Simulation summary

Mn-Co-Pd-Ni compound MnCoPd3Ni3 in P-4m2, +1.5% biaxial strain parallel to (100)
functional: PET-OMat-S (machine-learned potential)
V/N: 13 Å^3/atom

CaB6 (calcium boride) in Pm-3m, under uniaxial strain of -1.5% in the [001] direction
functional: MACE-MPA-0+D3(BJ) (machine-learned potential)
V/N: 10 Å^3/atom
measured: unstrained CaB6 (Pm-3m): volume = 10.17 Å³/atom (diffraction)

TiSiC2 in P63mc
functional: MACE-MPA-0 (machine-learned potential)
V/N: 12 Å^3/atom

Dy3FeGaS7 (dysprosium iron gallium sulfide) in P63
functional: DFT-PBE
V/N: 20 Å^3/atom
measured: volume = 20.30 Å³/atom (293 K, diffraction)

Pt-Ag-Zn compound Pt2AgZn in Pmmm
functional: PET-MAD-S 1.6 (machine-learned potential)
V/N: 15 Å^3/atom

Pd2TeSeS2 in Pc
functional: DFT-r2SCAN
V/N: 23 Å^3/atom

Li-In-Al compound Li6In5Al in P3m1
functional: DFT-PBE
V/N: 20 Å^3/atom

Ga3Al3AsSb5 in P3m1
functional: PET-OMAD-S (machine-learned potential)
V/N: 28 Å^3/atom

Ta-Mo compound TaMo4 in Fmmm
functional: WC
V/N: 16 Å^3/atom

beta-NiMn, +2% biaxial strain parallel to (001)
functional: PET-OMat-S (machine-learned potential)
V/N: 12 Å^3/atom
measured: unstrained NiMn (Pm-3m): volume = 13.23 Å³/atom (diffraction)

ordered In0.5Al1.5O3 in Cm, -1% biaxial strain parallel to (001)
functional: DFT-PBE
V/N: 11 Å^3/atom

PbSi4C5 in P3m1
functional: GFN1-xTB (tight binding)
V/N: 12 Å^3/atom

zinc-blende LiBr
functional: PET-OMAD-S (machine-learned potential)
V/N: 24 Å^3/atom
measured: LiBr (Fm-3m): volume = 20.81 Å³/atom (diffraction)

Au4GeSiSb4 in Amm2
functional: DFT-PBE
V/N: 25 Å^3/atom

TiSiO4 in Cmmm, +0.75% biaxial strain parallel to (001)
functional: PET-MAD-S 1.6+D3(BJ) (machine-learned potential)
V/N: 9 Å^3/atom

ordered Sc0.75Al0.25N in C2/m
functional: DFT-PBEsol
V/N: 10 Å^3/atom